Simulation summary

Calculations on TiV2Cr (space group Fm-3m) with HISS (remark: without LO-TO splitting) yield a highest optical phonon frequency at Γ of 262 cm-1.

Calculations on Ti2Nb6C4AsP3 (space group #8) with SevenNet-0 (machine-learned potential) (remark: without LO-TO splitting) yield a highest optical phonon frequency at Γ of 512 cm-1.

With SCAN, we obtain for ordered In0.6Ga0.4Sb (space group #5) (remark: doubtful: it includes the strain energy of another functional's geometry) a formation energy from the elements of -0.2 eV atom⁻¹.

With r2SCAN+D3(BJ), we obtain for tungsten sulfide tetrabromide (space group #2) (at 2 GPa) an average volume per atom of 26 Å³/atom. Experimentally, WSBr4 (P21/c) at ambient pressure has a volume of 29.21 Å³/atom (diffraction).

With r²SCAN, we obtain for ScNbCo4 (space group F-43m) an average volume per atom of 13 Å³/atom.

Calculations on C10H4F2O2Se (space group Pnma) with PBEsol+D3(BJ) yield a calculated smallest valence-to-conduction band gap at the same k-point of 3.303 eV.

With PBEsol+DMFT, we obtain for NbIr3Al2 (space group #123) a calculated electronic band gap of 0.0 eV.

With SevenNet-0 (machine-learned potential), we obtain for Cd5ZnSSe5 (space group #156) (remark: without LO-TO splitting) a highest optical phonon frequency at Γ of 254 cm-1.